## TeSe (#123), (110) slab, slab thickness = 8.6 Å
DFT-PBEsol results
mean distance to the nearest neighbour: 2.780 Å
distance between the film's outermost nuclei: 5.599 Å
shortest distance between two atoms: 2.760 Å

## beta-zirconium monosilicide (#63), (010) slab, slab thickness = 5.0 Å
DFT-PBE results
work function: 3.25 eV

## TiV3Co4Si4 (Pm)
DFT (LDA) results
density of states within about 0.4 eV of the Fermi level: 0.761 states/eV per atom

## TiClF (#194)
SevenNet-0 (machine-learned potential) results
energy of formation: -2.02 eV per atom

## Ga2InScO6 (#146)
DFT-PBEsol results
lattice constant a: 5.210 Å
lattice constant c: 13.90 Å

## ordered Sn0.5Ge0.5Se2 (#10)
PBE+D3(BJ) results
energy of formation: -0.25 eV per atom

## RuWO4 (#65), (100) slab, slab thickness = 10.1 Å
DFT-PBEsol results
surface energy: 1.71 J/m²

## Ni2Fe (#139), (100) slab, slab thickness = 3.8 Å
DFT-r2SCAN results
remark: doubtful: it includes the strain energy of another functional's geometry
surface energy: 2.48 J/m²

## CoFe (R-3m)
DFT-PBEsol results
net moment: 2.29 μB per atom
expt.: CoFe (ordered CsCl type, Pm-3m): saturation moment per atom 2.5 μB (298 K, atomically ordered, approximate value)

## HfSe2, neutral Se vacancy in a sheet, 36-atom cell, Hf-rich
MACE-MPA-0 (machine-learned potential) results
defect formation energy: 0.67 eV

## GaInS3 (#9)
PET-OMAD-S (machine-learned potential) results
remark: without LO-TO splitting
top optical phonon: 381 cm⁻¹

## Na2Au (I4/mcm), (101) surface, 4.3 Å film
r2SCAN+SOC results
work function: 2.78 eV

## AgLi2Cl3 (#71), (010) slab, slab thickness = 5.2 Å
DFT-HSE06 results
computed band gap: 4.73 eV

## InAlAsBi (#160), point defect Se(Bi), 25% Se substitution
DFT-PBEsol results
lattice constant a: 4.349 Å
lattice constant c: 21.48 Å
mean distance from the doped site to its 4 nearest neighbours: 2.674 Å
change in volume per atom: -1.829 %

## NbAl (Cmmm), (010) surface, 6.4 Å film
DFT-PBEsol results
surface energy: 1.96 J/m²

## indium(II) sulfide (InS) (#194), sheet, 3L
PBE+D3(BJ) results
mean electron mass: 0.21 electron masses

## Mn2TiB6 (#166), neutral point defect V(Mn), 36-atom supercell, referenced to the pure elements
MACE-MPA-0 (machine-learned potential) results
defect formation energy: 1.96 eV

## GaIn2P3 (#156), neutral point defect Ga(In) (site 1 of 4), 36-atom supercell, referenced to the pure elements
SCAN results
remark: doubtful: it includes the strain energy of another functional's geometry
defect formation energy: -0.22 eV

## chalcopyrite copper indium selenide, (110) slab, slab thickness = 4.1 Å
DFT (LDA) results
electron affinity: 4.26 eV
expt.: CuInSe2 (chalcopyrite, I-42d): electron affinity 4.7 eV

## ordered Sn0.5Ge0.5Sb2Te4 (#8), sheet, 1 monolayer
r2SCAN+rVV10 results
computed smallest direct gap: 0.488 eV

## CsCl-type rubidium bromide, (110) slab, slab thickness = 8.6 Å
PBE+D3 results
electron affinity: 1.57 eV

## titanium(IV) oxide (TiO2) (#62)
CHGNet 0.3.0 (machine-learned potential) results
volume: 16.7 Å³ per atom
expt.: TiO2 (P42/mnm): volume 10.38 Å³/atom (diffraction)

## sodium bismuth tetrafluoride (NaBiF4) (#166)
PBEsol+D3(BJ) results
remark: doubtful
mean electron mass: 1.27 electron masses

## ordered W0.5Mo0.5OS (#187), neutral point defect V(W), 24-atom supercell, referenced to the pure elements
optB86b-vdW results
remark: doubtful: it includes the strain energy of another functional's geometry
defect formation energy: 5.61 eV

## Ti5ZrN6 (#12)
DFT (LDA) results
remark: doubtful: it includes the strain energy of another functional's geometry
energy of formation: -2.20 eV per atom

## Sn3Si4 (#160)
DFT-PBEsol results
energy of formation: 0.19 eV per atom

## GaRhTh (#157), neutral point defect Ga(Rh) (next to 3 Ga and 6 Th), 27-atom supercell, referenced to the pure elements
DFT-r2SCAN results
defect formation energy: 1.23 eV

## Na3InO2 (#47), point defect Pb(In), substitution level 1/4
DFT-r2SCAN results
substitution energy: -0.08 eV

## Pb2PtLi6 (#189), point defect Ge(Pb), substitution level 1/6
MACE-MPA-0 (machine-learned potential) results
substitution energy: -0.23 eV

## antifluorite dimagnesium germanide (#225), (311) slab, slab thickness = 9.6 Å
DFT-r2SCAN results
work function: 4.02 eV

## MgMnO3 (R-3), Zn substituting for Mg, 1 in 8
PBE+U results
net spin moment of the cell: 0.000 μB
largest spin moment on one atom: 3.049 μB

## Ta2WMoP4 (Cm)
DFT-r2SCAN results
lattice constant a: 8.638 Å
lattice constant b: 3.276 Å
lattice constant c: 8.620 Å
β of the conventional cell: 97.44 °